{"compound": "ordered In0.4Ga0.6P", "space_group": "R3m, no. 160", "method": "MACE-MPA-0 (machine-learned potential)", "average volume per atom [Å^3/atom]": 23.2}
{"compound": "L10 FeNi", "space_group": "P4/mmm", "method": "r²SCAN", "average volume per atom [Å^3/atom]": 11.2, "experiment": "volume = 11.49 Å³/atom (diffraction)"}
{"compound": "LiFe11O17", "space_group": "Cm, no. 8", "method": "PBE+U", "average volume per atom [Å^3/atom]": 13.0}
{"compound": "Ru3Ge2", "space_group": "P-6m2, no. 187", "method": "DFT-LDA", "average volume per atom [Å^3/atom]": 15.1}
{"compound": "InAlPAs", "space_group": "P3m1", "method": "GGA-PBE", "average volume per atom [Å^3/atom]": 24.9}
{"compound": "cubic BaZrO3", "system": "(110) biaxial strain, ε = +1.6%", "method": "CHGNet 0.3.0 (machine-learned potential)", "average volume per atom [Å^3/atom]": 15.7, "experiment": "unstrained BaZrO3 (Pm-3m): volume = 14.73 Å³/atom (diffraction)"}
{"compound": "ordered In0.4Al0.6N", "space_group": "R3m, no. 160", "system": "(0001) biaxial strain, ε = +2%", "method": "GGA-PBEsol", "average volume per atom [Å^3/atom]": 12.8}
{"compound": "wurtzite BeTe", "method": "GFN1-xTB (tight binding)", "average volume per atom [Å^3/atom]": 21.4}
{"compound": "vacancy-ordered double perovskite Cs2SnCl6", "method": "PBEsol+D3", "average volume per atom [Å^3/atom]": 28.6, "experiment": "volume = 30.97 Å³/atom (diffraction)"}
{"compound": "Fe2PdMn", "space_group": "P3m1, no. 156", "method": "rVV10", "remark": "not the ground state; doubtful: the cell isn't fully relaxed", "average volume per atom [Å^3/atom]": 12.3}
{"compound": "TaV5C4Si2", "space_group": "P-3m1, no. 164", "method": "PET-OMat-S (machine-learned potential)", "average volume per atom [Å^3/atom]": 11.0}
{"compound": "CdZnS2", "space_group": "R3m", "system": "-2% biaxial strain in the (0001) plane", "method": "PET-OMAD-S (machine-learned potential)", "average volume per atom [Å^3/atom]": 21.3}
{"compound": "HfPtSSe3", "space_group": "P3m1", "method": "PBE+D3(BJ)", "average volume per atom [Å^3/atom]": 22.0}
{"compound": "ordered Hf0.5Ti0.5O2", "space_group": "I-4m2, no. 119", "method": "SevenNet-l3i5 (machine-learned potential)", "average volume per atom [Å^3/atom]": 13.0}
{"compound": "wurtzite GaAs", "method": "GFN1-xTB (tight binding)", "average volume per atom [Å^3/atom]": 24.1, "experiment": "GaAs (F-43m): volume = 22.59 Å³/atom (diffraction)"}
{"compound": "GeSi5N8", "space_group": "R-3m", "system": "+0.8% biaxial strain in the (0001) plane", "method": "SevenNet-0+D3(BJ) (machine-learned potential)", "average volume per atom [Å^3/atom]": 8.7}
{"compound": "ordered PbS0.5Se0.5", "space_group": "R-3m, no. 166", "method": "GGA-PBEsol", "average volume per atom [Å^3/atom]": 27.0}
{"compound": "WHfIr2O8", "space_group": "Pmmm", "method": "MACE-MPA-0 (machine-learned potential)", "average volume per atom [Å^3/atom]": 11.9}
{"compound": "Pt2Hg3Sn", "space_group": "R3m, no. 160", "method": "PET-MAD-S 1.6 (machine-learned potential)", "average volume per atom [Å^3/atom]": 22.5}
{"compound": "PdTe2", "space_group": "P-3m1, no. 164", "system": "(0001) biaxial strain, ε = +2.4%", "method": "CHGNet 0.3.0 (machine-learned potential)", "average volume per atom [Å^3/atom]": 25.8, "experiment": "unstrained PdTe2 (P-3m1): volume = 23.90 Å³/atom (113 K, diffraction)"}
{"compound": "rock-salt ScAs", "space_group": "Fm-3m, no. 225", "system": "(001) biaxial strain, ε = -1%", "method": "PET-OMat-S (machine-learned potential)", "average volume per atom [Å^3/atom]": 20.3, "experiment": "unstrained ScAs (Fm-3m): volume = 20.39 Å³/atom (diffraction)"}
{"compound": "Cu2O", "space_group": "Pn-3m, no. 224", "system": "uniaxial strain ε = +0.75% along [001]", "method": "MACE-MPA-0+D3(BJ) (machine-learned potential)", "average volume per atom [Å^3/atom]": 12.8, "experiment": "unstrained Cu2O (Pn-3m): volume = 12.97 Å³/atom (diffraction)"}
{"compound": "hcp Sr", "method": "rev-vdW-DF2", "average volume per atom [Å^3/atom]": 55.4, "experiment": "Sr (Fm-3m): volume = 56.32 Å³/atom (diffraction)"}
{"compound": "AgCu2Al3", "space_group": "P2/m, no. 10", "method": "PET-OMat-S (machine-learned potential)", "average volume per atom [Å^3/atom]": 14.6}